AlCuSiSe4 (I-4, No. 82) was studied in HSE12, where its calculated minimum direct band gap equals 3.425 eV, its hole conductivity effective mass (directional harmonic mean) equals 0.714 mₑ, its polycrystalline shear modulus in the Voigt-Reuss-Hill approximation equals 28.82 GPa, its VRH-averaged elastic modulus E equals 70.88 GPa, its single-crystal elastic constant C11 equals 67.07 GPa and its single-crystal elastic constant C12 equals 26.81 GPa.
ScBiO3 (Cc) (+3% biaxial strain in the (100) plane, other dimensions held) was studied in r²SCAN, where its calculated minimum direct band gap equals 3.611 eV.
BaAs (P-6m2, No. 187) (lattice fixed to that of BaSb) was studied in LDA (remark: doubtful: the gap is so narrow that the bands may be crossed or inverted), where its calculated minimum direct band gap equals 0.615 eV.
Sn2O3 (P2_1/c, No. 14) (lattice fixed to that of Pb2O3) was studied in ωB97X, where its calculated minimum direct band gap equals 6.877 eV.
Within N12-SX, InNaRbKF6 (F-43m, No. 216) is found to have a calculated minimum direct band gap of 7.691 eV.
Cs2MgH4 (I4/mmm) was studied in HSE, where its calculated minimum direct band gap equals 4.248 eV.
Within rSCAN, MgSr2BN3 (P4/mmm, No. 123) is found to have a calculated minimum direct band gap of 1.215 eV.
ZnHg2SeTe2 (Imm2, No. 44) (-3.6% strain along [100], no Poisson relaxation) was studied in r²SCAN+D3(BJ)+SOC (remark: doubtful: the gap is so narrow that the bands may be crossed or inverted), where its calculated minimum direct band gap equals 0.114 eV.
AgCuB2S2Se2 (C2, No. 5) ((010) biaxial strain, ε = +0.8%) was studied in HSE, where its calculated minimum direct band gap equals 2.796 eV.
elpasolite YNaCs2I6 was studied in HSE, where its calculated minimum direct band gap equals 4.231 eV. Experiment gives YNaCs2I6 (P21/c) an optical gap of 3.65 eV (powder, diffuse reflectance).
TiCu2Au2S4 (I-42m, No. 121) was studied in HSE, where its calculated minimum direct band gap equals 2.212 eV.
CuAu-ordered InCuS2 ((100) biaxial strain, ε = +1%) was studied in SCAN, where its calculated minimum direct band gap equals 0.190 eV. Experimentally, unstrained InCuS2 (tetragonal, I-42d) has a band gap of 1.5 eV (direct).
Within vdW-DF3-opt2, TlLaSTe (R3m) (on the lattice of KLaSTe) is found to have a calculated minimum direct band gap of 2.103 eV.
Within DD-r²SCANH, ordered YSc0.5Ga0.5N2 (Pmmm, No. 47) (lattice fixed to that of Y2ScInN4) is found to have a calculated minimum direct band gap of 1.397 eV.
PbAlO3 (P-31m, No. 162) (uniaxial strain ∥ [11-20]: +1%) was studied in HSE, where its calculated minimum direct band gap equals 1.399 eV, its E_strain equals 0.820 meV per atom and its uniaxial stress (+ tensile, − compressive) equals 1.792 GPa.
Within HSE, CdZnHgSe3 (Cc, No. 9) (uniaxial strain ∥ [010]: -2%) is found to have a calculated minimum direct band gap of 1.086 eV, an E_strain of 1.936 meV per atom and a uniaxial stress (+ tensile, − compressive) of -1.145 GPa.